Formula & Space group & Functional & Result & expt. \\
\hline
kesterite ZnAg$_{2}$SiS$_{4}$ & - & mBEEF & V/N 21.1 Å³ per atom & - \\
CsO$_{4}$I & F$\bar{4}$3m & PBEsol & V/N 24.9 Å³ per atom & CsO4I (Pnma): volume 21.20 Å³/atom (diffraction) \\
AgTiZr & P4/nmm & HSE06 & C$_{33}$ 141.9 GPa; C$_{44}$ 65.97 GPa; Voigt-Reuss-Hill Poisson ratio ν$_{VRH}$ 0.309; longitudinal acoustic velocity (polycrystalline average) 4.945 km/s; v$_{t}$ (polycrystal) 2.601 km/s; Debye temperature from elastic constants 323.7 K & - \\
SnIn$_{2}$Cu$_{6}$Rh$_{3}$ & C2/m & HISS & computed band-gap energy 0.00 eV & - \\